Q: What does DFT-r2SCAN give for lithium at the silver position (Li_{Ag}) (next to 4 Ag and 8 In) in Ag3In2Sn in P4/mmm, tetragonal (dopant: Li, 8.33%)?
A: The lattice constant a is 3.085 Å, the lattice constant c is 13.10 Å, the mean distance from the doped site to its 12 nearest neighbours is 3.060 Å and the change in volume per atom is -0.495 %.

Task: estimate the r²SCAN+rVV10 result for graphite (carbon) in P63/mmc, hexagonal.
Answer: lattice constant a 2.455 Å, lattice constant c 6.697 Å, density 2.282 g/cm³, mean distance to the nearest neighbour 1.418 Å and mean spacing of the layers 3.348 Å
In experiments on it, a = 2.456, c = 6.706 Å (graphite) and the density is 2.25 g/cm³ (hexagonal, 293 K).

Task: estimate the PBE+D3(BJ) result for ordered GaSe0.5S0.5 in C2/m, monoclinic.
Answer: lattice constant a 32.12 Å, lattice constant b 3.692 Å, lattice constant c 6.385 Å, density 4.472 g/cm³, mean distance to the nearest neighbour 2.390 Å and β of the conventional cell 100.8 °

Q: What does DFT-PBE give for Ni2MnGa in I4/mmm, tetragonal?
A: The lattice constant a is 3.804 Å, the lattice constant c is 6.748 Å, the density is 8.234 g/cm³, the mean distance to the nearest neighbour is 2.542 Å and the shortest distance between two atoms is 2.542 Å.
As measured, it has a = 3.852, c = 6.58 Å (non-modulated tetragonal martensite). As measured, Ni2MnGa (L21, Fm-3m) has a density of 8.13 g/cm³ (293 K, X-ray density from cell 5.827 A, X-ray diffraction).

Q: What does DFT (LDA) give for GeSiO4 in P21?
A: The lattice constant a is 4.864 Å, the lattice constant b is 4.890 Å and the lattice constant c is 6.865 Å.

Task: estimate the rVV10 result for Pb substituting for Sb in hexagonal Ge2Sb2Te5 in P-3m1 (1 in 8).
Answer: lattice constant a 4.333 Å, lattice constant c 17.46 Å, mean distance from the doped site to its 6 nearest neighbours 3.232 Å and change in volume per atom -0.034 %

Task: estimate the DFT-PBEsol result for TaWN2 in P3m1, trigonal.
Answer: lattice constant a 3.029 Å, lattice constant c 6.169 Å, density 13.30 g/cm³, mean distance to the nearest neighbour 1.965 Å and shortest distance between two atoms 1.950 Å

Task: estimate the DFT-PBEsol result for aluminum at the mercury position (Al_{Hg}) (site 3 of 3) in ordered Cd0.4Hg0.6Te in R3m, rhombohedral (dopant: Al, 16.7%).
Answer: lattice constant a 4.626 Å, lattice constant c 55.45 Å, mean distance from the doped site to its 4 nearest neighbours 2.728 Å and change in volume per atom -0.612 %

Task: estimate the DFT-PBE result for nitrogen at the carbon position (N_{C}) (site 3 of 6) in SnSi5C6 in P3m1, trigonal (dopant: N, 5.56%).
Answer: lattice constant a 3.175 Å, lattice constant c 15.60 Å, mean distance from the doped site to its 4 nearest neighbours 1.945 Å and change in volume per atom -0.561 %

Q: What does DFT-PBEsol give for sulfur at the nitrogen position (S_{N}) (next to 1 Ga and 3 In) in ordered In0.5Ga0.5N in R3m, rhombohedral (dopant: S, 12.5%)?
A: The lattice constant a is 3.424 Å, the lattice constant c is 17.08 Å, the mean distance from the doped site to its 4 nearest neighbours is 2.369 Å and the change in volume per atom is 7.788 %.

Task: estimate the DFT-PBEsol result for Ru substituting for Co in CoCu2 in Fm-3m (25% Ru).
Answer: lattice constant a 5.487 Å, mean distance from the doped site to its 8 nearest neighbours 2.438 Å and change in volume per atom 3.043 %

Q: What does DFT-PBEsol give for HfMoCN in P3m1?
A: The lattice constant a is 2.970 Å, the lattice constant c is 5.731 Å, the density is 11.40 g/cm³, the mean distance to the nearest neighbour is 2.197 Å and the shortest distance between two atoms is 2.157 Å.

Q: What does DFT-PBE give for oxygen at the nitrogen position (O_{N}) (next to 4 Hf, 1 Ti and 1 Zr) in Hf2ZrTi2N5 in I4/mmm, tetragonal (dopant: O, 20%)?
A: The lattice constant a is 3.146 Å, the lattice constant c is 22.36 Å, the mean distance from the doped site to its 6 nearest neighbours is 2.262 Å and the change in volume per atom is 0.076 %.

Q: What does DFT-PBE give for magnesium at the lithium position (Mg_{Li}) in NaLiAl2O4 in Pc, monoclinic (1 of 4 replaced)?
A: The lattice constant a is 5.162 Å, the lattice constant b is 6.825 Å, the lattice constant c is 5.452 Å, the mean distance from the doped site to its 3 nearest neighbours is 2.073 Å and the change in volume per atom is 1.581 %.

Task: estimate the DFT-r2SCAN result for fluorine at the oxygen position (F_{O}) in Al6O in R-3m, rhombohedral (1 of 4 replaced).
Answer: lattice constant a 7.395 Å, lattice constant c 19.24 Å, mean distance from the doped site to its 3 nearest neighbours 1.956 Å and change in volume per atom 1.099 %

Task: estimate the DFT-r2SCAN result for LiCoF4 in P21/c, monoclinic (remark: not the ground state).
Answer: lattice constant a 5.409 Å, lattice constant b 4.685 Å, lattice constant c 5.536 Å, density 3.687 g/cm³, mean distance to the nearest neighbour 1.897 Å and β of the conventional cell 114.4 °
In experiments on it, a = 5.447, c = 5.54 Å (Guinier X-ray powder diffraction, on the paper's own axes).

Q: What does DFT-PBE give for tellurium at the phosphorus position (Te_{P}) in 2H-aluminium phosphide (1 of 18 replaced)?
A: The lattice constant a is 3.925 Å, the lattice constant c is 6.373 Å, the mean distance from the doped site to its 4 nearest neighbours is 2.681 Å and the change in volume per atom is 1.815 %.

Task: estimate the r²SCAN+D3(BJ) result for HfS3 in P21/m.
Answer: lattice constant a 5.087 Å, lattice constant b 3.584 Å, lattice constant c 8.950 Å, density 5.636 g/cm³, mean distance to the nearest neighbour 2.321 Å and β of the conventional cell 97.34 °
Measurements on it find a = 5.092, b = 3.595, c = 8.967 Å (diffraction, on the paper's own axes) and a density of 5.7 g/cm³.

Q: What does DFT-r2SCAN give for titanium monosilicide in Cmmm, orthorhombic?
A: The lattice constant a is 3.652 Å, the lattice constant b is 4.146 Å and the lattice constant c is 3.810 Å.

Task: estimate the DFT-PBEsol result for yttrium at the zirconium position (Y_{Zr}) (site 1 of 2) in Zr2GeSiO8 in I-4, tetragonal (1 of 4 replaced).
Answer: lattice constant a 4.838 Å, lattice constant c 10.65 Å, mean distance from the doped site to its 8 nearest neighbours 2.301 Å and change in volume per atom 2.834 %

Q: What does r²SCAN+rVV10 give for iodine at the tellurium position (I_{Te}) in Ge4SSe2Te in Pm, monoclinic (1 of 4 replaced)?
A: The lattice constant a is 4.583 Å, the lattice constant b is 3.816 Å, the lattice constant c is 10.99 Å, the mean distance from the doped site to its 3 nearest neighbours is 3.025 Å and the change in volume per atom is -0.491 %.

Q: What does PBE+D3(BJ) give for a substitutional arsenic impurity (As_{Te}) in trigonal tellurium in P3121, trigonal (1 of 27 replaced)?
A: The lattice constant a is 4.390 Å, the lattice constant c is 5.731 Å, the mean distance from the doped site to its 2 nearest neighbours is 2.710 Å and the change in volume per atom is -2.103 %.

Task: estimate the DFT (LDA) result for GeSi2N4 in R3m, rhombohedral.
Answer: lattice constant a 5.551 Å and lattice constant c 13.67 Å

Task: estimate the DFT-PBE result for a film, in (001) orientation, of TaAl12 (~8 Å thick).
Answer: lattice constant a 7.669 Å, lattice constant b 7.669 Å, mean distance to the nearest neighbour 2.722 Å and height between the outermost atoms 6.439 Å

Q: What does DFT-PBE give for gallium at the zirconium position (Ga_{Zr}) in BaSrZrTiO6 in F-43m, cubic (1 of 4 replaced)?
A: The lattice constant a is 8.136 Å, the mean distance from the doped site to its 6 nearest neighbours is 2.064 Å and the change in volume per atom is -1.540 %.

Task: estimate the DFT-PBEsol result for platinum at the nickel position (Pt_{Ni}) (14-fold site) in Mg3Ni20B6 in Fm-3m, cubic (1 of 20 replaced).
Answer: lattice constant a 10.52 Å, mean distance from the doped site to its 2 nearest neighbours 2.160 Å and change in volume per atom 2.032 %

Q: What does DFT (LDA) give for ferroelectric orthorhombic zirconium oxide?
A: The lattice constant a is 5.219 Å, the lattice constant b is 5.024 Å, the lattice constant c is 5.037 Å, the density is 6.197 g/cm³, the mean distance to the nearest neighbour is 2.059 Å and the shortest distance between two atoms is 2.029 Å.
Measurements on it find a = 5.26, b = 5.068, c = 5.077 Å (diffraction, on the paper's own axes). Measurements on ZrO2 (baddeleyite, P21/c) find a density of 5.89 g/cm³ (specific gravity).

Task: estimate the PBE+D3(BJ) result for BiSbTe3 in P21/m, monoclinic.
Answer: lattice constant a 7.499 Å, lattice constant b 4.327 Å, lattice constant c 10.31 Å, density 7.296 g/cm³, mean distance to the nearest neighbour 3.034 Å and β of the conventional cell 103.9 °

Q: What does DFT-PBE give for AuAg in R-3m, rhombohedral?
A: The lattice constant a is 2.930 Å, the lattice constant c is 14.49 Å, the density is 14.10 g/cm³, the mean distance to the nearest neighbour is 2.930 Å and the shortest distance between two atoms is 2.930 Å.

Task: estimate the DFT-PBEsol result for aluminum at the silicon position (Al_{Si}) in Cs2SiSe3 in C2/m, monoclinic (dopant: Al, 25%).
Answer: lattice constant a 14.16 Å, lattice constant b 7.307 Å, lattice constant c 10.28 Å, mean distance from the doped site to its 4 nearest neighbours 2.396 Å and change in volume per atom 0.678 %

Q: What does rev-vdW-DF2 give for As substituting for Se (site 2 of 3) in Mo2SSe3 in P3m1 (1 in 12)?
A: The lattice constant a is 3.281 Å, the lattice constant c is 12.62 Å, the mean distance from the doped site to its 3 nearest neighbours is 2.562 Å and the change in volume per atom is -0.910 %.

Q: What does DFT-r2SCAN give for yttrium tetraboride in P4/mbm, tetragonal?
A: The lattice constant a is 7.103 Å and the lattice constant c is 4.019 Å.
Measurements on it find a = 7.099 Å (UB4 type, single crystal, 298 K).